Calculated properties

We ran PBEsol on stannite Ag2ZnSnTe4 (-4.5% [001] uniaxial strain) and found that its lattice constant a is 6.355 Å, its length of lattice vector c is 12.19 Å, its density ρ is 6.138 g/cm³, its mean distance to the closest neighbouring atom is 2.685 Å, its minimum first-shell distance around Ag is 2.704 Å and its largest Ag–ligand distance in the first coordination shell is 2.704 Å.
When monoclinic Sr2SiN2Cl2 in C2/m is calculated with PBE, the calculated minimum vertical band gap is 3.095 eV.
When orthorhombic lanthanum orthoarsenate in Cmc21 is calculated with PBE, the E_f is -2.21 eV/atom. As measured, LaAsO4 (P21/c) has a formation enthalpy of -1556.9 kJ/mol (298 K).
We ran PW91 on a free-standing 2D crystal of molybdenum(IV) sulfide (uniaxially strained by +3% along a shortest lattice vector, transverse dimensions unchanged) and found that its strain-induced change in total energy is 9.997 meV atom⁻¹ and its uniaxial membrane stress (negative in compression) is 3.480 N/m.
We ran PBEsol on monoclinic hafnium zirconate in Pc and found that its wavenumber of the lowest-lying optical phonon at the Brillouin zone centre (negative if imaginary) is 112.8 cm^-1, its mean electronic dielectric constant ε_∞ is 5.129 and its long-wavelength refractive index n_∞ averaged over polarisation directions is 2.265.
When hexagonal CrWN2 in P-6m2 (-1.5% (0001) biaxial strain) is calculated with PBE, the DOS within ~0.2 eV of E_F is 0.767 states/eV per atom, the mean magnitude of the group velocity on the Fermi surface is 3.606 10⁵ m/s and the maximum local spin moment is 0.001 μ_B.
We ran PBE on monoclinic Sc2In2AlBN6 in Cm and found that its V/N is 12.4 Å^3/atom.
When tetragonal TiTaCo6 in P4/mmm (-1% [100] uniaxial strain) is calculated with EAM (force field), the strain-induced change in total energy is 0.401 meV atom⁻¹ and the axial stress under uniaxial loading (tensile positive) is -1.020 GPa.
When orthorhombic lead hafnium oxide in Amm2 is calculated with MACE-MPA-0 (machine-learned potential), the V/N is 14.6 Å^3/atom. As measured, PbHfO3 (Pbam) has a volume of 13.97 Å³/atom (diffraction).
We ran RPBE on trigonal Cd3SnS2Se2 in P3m1 and found that its effective mass of electrons is 0.25 m_e.
When rhombohedral aluminium oxide in R-3 (applied [1-100]–[0001] shear of +1.5%) is calculated with B3LYP, the calculated minimum vertical band gap is 8.117 eV. As measured, unstrained Al2O3 (α, R-3c) has a band gap of 8.8 eV (direct).
When wurtzite indium(III) antimonide (applied [0001]–[11-20] shear of +1.5%) is calculated with PBEsol (remark: without LO-TO splitting), the highest Γ-point phonon frequency is 175 cm^-1. Experiment gives unstrained InSb (zincblende, F-43m) a highest zone-centre phonon of 179.6 cm⁻¹ (300 K, polarized micro-Raman).
When cubic KEuHfNbO6 in F-43m is calculated with LAK (remark: doubtful: it includes the strain energy of another functional's geometry), the E_f is -3.23 eV/atom.
When tetragonal ThSbTe in P4/nmm (under biaxial strain of +1.5% in the (001) plane, other dimensions fixed) is calculated with r2SCAN, the DOS within ~0.2 eV of E_F is 0.386 states/eV per atom, the strain-induced change in total energy is 6.395 meV atom⁻¹ and the average of the two in-plane principal stresses (tension taken as positive) is 2.251 GPa.
We ran r2SCAN+D3(BJ) on rhombohedral arsenic(III) iodide in R-3 (under 0.5 GPa) and found that its V/N is 36.5 Å^3/atom. Measurements on AsI3 (R-3) at ambient pressure find a volume of 40.19 Å³/atom (diffraction).
When cubic thallous chloride in Fm-3m is calculated with rSCAN, the Poisson's ratio (Voigt–Reuss–Hill average) is 0.365, the longitudinal sound velocity v_l (polycrystalline) is 2.289 km s⁻¹, the shear sound speed (polycrystalline) is 1.055 km s⁻¹ and the Debye temperature from elastic constants is 110.5 K. In the lab, TlCl (CsCl type, Pm-3m) shows a transverse speed of sound of 1.147 km/s (300 K, Hill average from single-crystal constants, ultrasonic pulse). In the lab, TlCl (Pm-3m) shows a Poisson's ratio of 0.33, a longitudinal speed of sound of 2.26 km/s (298 K) and a Debye temperature of 125 K (from elastic constants).
We ran vdW-DF-C09 on WMoSe4 in P-3m1 (+1% biaxial strain in the (0001) plane) and found that its calculated minimum vertical band gap is 1.241 eV. In experiments on unstrained WMoSe4 (alloy, P63/mmc), the smallest direct gap is 1.56 eV (optical absorption at room temperature).
We ran PBE+D3(BJ) on hexagonal gallium(III) arsenide in P63/mmc (under 12 GPa) and found that its total DOS at the Fermi energy is 0.361 states/eV per atom.
When Ge3N4 in P31c (at 16 GPa) is calculated with PET-MAD-S 1.6 (machine-learned potential) (remark: without LO-TO splitting), the highest Γ-point phonon frequency is 975 cm^-1. As measured, Ge3N4 (Fd-3m) at ambient pressure has a highest zone-centre phonon of 854 cm⁻¹ (polycrystal, Raman).
We ran PBEsol on rhombohedral Ga2AlInO6 in R3 and found that its effective mass of electrons is 0.25 m_e.
We ran LDA on rhombohedral antimony tritelluride in R-3m (+1.5% [11-20] uniaxial strain, lateral dimensions fixed) and found that its strain-induced change in total energy is 1.821 meV atom⁻¹ and its axial stress under uniaxial loading (tensile positive) is 1.225 GPa.
We ran PBEsol on monoclinic Mg5S3Se2 in Cm and found that its density ρ is 2.607 g/cm³, its mean distance to the closest neighbouring atom is 2.471 Å, its lattice constant a is 13.53 Å, its b is 4.077 Å, its length of lattice vector c is 9.983 Å and its β (conventional cell) is 119.6 °.
We ran PBEsol on 8H-zinc(II) sulfide (under 8 GPa) and found that its volumetric strain is -8.059 %.
We ran r2SCAN on rhombohedral Sn2SSe in R-3m and found that its density ρ is 5.598 g/cm³, its mean distance to the closest neighbouring atom is 2.937 Å, its lattice constant a is 4.184 Å, its length of lattice vector c is 20.45 Å and its average nearest-neighbor distance at the 6-coordinate Sn site is 2.957 Å.